DFT results

Within DFT-r2SCAN, Ca7MnRh2O12 (space group R32, #155) is found to have a maximum local spin moment of 4.120 μB.

tetragonal molybdenum dioxide was studied in DFT-HSE06, where its maximum local spin moment equals 1.171 μB.

Within PBE+U, Na3MnNi2O6 (space group C2/m) is found to have a maximum local spin moment of 3.130 μB.

Ni4ZnO5 (space group C2/m) was studied in DFT-r2SCAN, where its maximum local spin moment equals 1.610 μB.

Within LDA+U, Mn2P2S3Se3 (space group Cm, #8) ((001) plane strained biaxially by -0.5%) is found to have a maximum local spin moment of 4.292 μB. As measured, unstrained MnPS1.5Se1.5 (alloy, layered rhombohedral, MnPSe3 type, R-3) has an ordered moment of 4.37 μB (for Mn, 15 K, neutron magnetic PDF).

Within DFT-r2SCAN, Li4VCr3O8 (space group C2, #5) is found to have a maximum local spin moment of 2.820 μB.

wolframite nickel tungstate (under uniaxial strain of +2% in the [100] direction) was studied in r²SCAN+rVV10 (remark: not the ground state), where its maximum local spin moment equals 1.651 μB. As measured, unstrained NiWO4 (P2/c) has an ordered moment of 2.25 μB (single crystal, for Ni, single-crystal neutron diffraction).

Bi2FeNiO6 (space group R3, #146) was studied in PBE+U, where its maximum local spin moment equals 4.220 μB.

AgCrSSe (space group R3m) (at 6 GPa) was studied in SCAN, where its maximum local spin moment equals 2.971 μB.

Gd4ZrNiBi9 (space group P2/c, #13) was studied in PBE+U, where its maximum local spin moment equals 6.940 μB.

BiVAl2O6 (space group R3, #146) was studied in DFT-HSE06, where its maximum local spin moment equals 1.590 μB.

Within DFT-r2SCAN, InFe2GaO5 (space group C2/c, #15) is found to have a maximum local spin moment of 3.650 μB.

InVSi2O6 (space group C2/c, #15) was studied in DFT-r2SCAN, where its maximum local spin moment equals 1.940 μB.

rhombohedral chromium(III) selenide (space group R-3, #148) was studied in WC, where its maximum local spin moment equals 3.320 μB. As measured, it has an ordered moment of 2.6 μB (for Cr, 6.5 K, quoted from the magnetic structure study of Adachi et al.).

Within DFT-PBE, RuCoNi2Al5 (space group Pmm2, #25) (under an applied pressure of 4 GPa) (remark: doubtful) is found to have a maximum local spin moment of 1.158 μB.

ErAgOS (space group I-4m2, #119) was studied in DFT-PBE, where its maximum local spin moment equals 2.772 μB.

Co2NiAs2O8 (space group P21/c, #14) was studied in PBE+U, where its maximum local spin moment equals 2.740 μB.

Within PBE+U, ZnNi4O7 (space group C2/c, #15) is found to have a maximum local spin moment of 2.010 μB.

Within DFT-PBE, Mn2Cu3Ga (space group P63/mmc, #194) is found to have a maximum local spin moment of 3.690 μB.

Within DFT (LDA), a sheet of nickel(II) iodide is found to have a maximum local spin moment of 1.142 μB.

Pb2TiTaO6 (space group P4/mmm) (+1.6% uniaxial strain along [110], other dimensions held) was studied in DFT (LDA) (remark: doubtful), where its maximum local spin moment equals 0.000 μB.

Within DFT-PBEsol, cubic perovskite BaVO3 (remark: doubtful) is found to have a maximum local spin moment of 0.306 μB.

Within PBE+U, NaMnAsO4 (space group Pnma, #62) is found to have a maximum local spin moment of 4.640 μB.

Within DFT-r2SCAN, CaMnF5 (space group C2/c, #15) is found to have a maximum local spin moment of 3.730 μB.